Computed values

* Na$_7$Al$_3$O$_8$ (P$\bar{1}$): HSE06 theoretical band gap 4.56 eV
* Tl$_4$BS$_3$Br (Cm): r2SCAN net magnetic moment 0.00 μB per atom
* pyrite-type CuTe$_2$: linear response in PBEsol electron-phonon coupling λ 0.54 [observed: electron–phonon coupling constant 0.5 (by McMillan's formula, from Tc and the Debye temperature)]
* CaAlSi$_3$ (P3m1): r2SCAN, for the best-conducting or the mean polarisation (remark: above a zero of ε1 at 1.44 eV that is too damped to count) energy of the lowest plasmon for the best-conducting or the mean polarisation 15.07 eV